Task: estimate the HSE06 hybrid DFT result for a neutral Ti vacancy (next to 8 Rh and 4 Ti) in Ti5MnRh6 (P2/m) (24-atom cell).
Answer: electronic DOS in a window of about ±0.4 eV centered on the Fermi energy 0.440 states/eV per atom, spin polarisation of the electronic states near the Fermi level 2.05 %, M_tot per cell 9.947 μ_B and maximum local spin moment 4.354 μ_B

Q: What does r2SCAN+SOC give for a neutral Al-on-P antisite defect (site 3 of 4) in Ga3AlN2P2 (P1) (32-atom supercell, referenced to the pure elements) (remark: doubtful)?
A: The formation energy E_f is 2.97 eV.

Q: What does GGA-PBEsol give for NiPS (Pca21)?
A: The E_f is -0.49 eV atom⁻¹.

Task: estimate the BEEF-vdW result for titanium trisulfide (P21/m).
Answer: calculated largest energy gap near the Fermi level 0.341 eV and calculated energy separation between the highest filled and lowest empty states 0.341 eV
Measurements on it find an optical gap of 1.07 eV (at an unstated temperature, from the photocurrent's spectrum, on interconnected ribbons).

Task: estimate the r2SCAN meta-GGA result for GdIn (R-3m).
Answer: V/N 27.2 Å³/atom
Experimentally, GdIn (P4/mmm) has a volume of 26.70 Å³/atom (diffraction).

Q: What does HSE06 hybrid DFT give for substitutional Ga on the Sn site in HgSnBi2 (Fm-3m) (sublattice concentration 1/8)?
A: The electronic DOS in a window of about ±0.4 eV centered on the Fermi energy is 0.548 states/eV per atom.

Task: estimate the PBEsol+DMFT result for ZrFe6Ge6 (P6/mmm) (remark: not the ground state).
Answer: largest screened d-shell local moment in the paramagnetic phase 0.989 μ_B and largest instantaneous d-shell moment m_inst 1.927 μ_B

Task: estimate the DFT-LDA result for MnSnS4 (P2/m).
Answer: minimum optical phonon frequency ω_min at the Γ point (imaginary modes negative) 106.5 cm^-1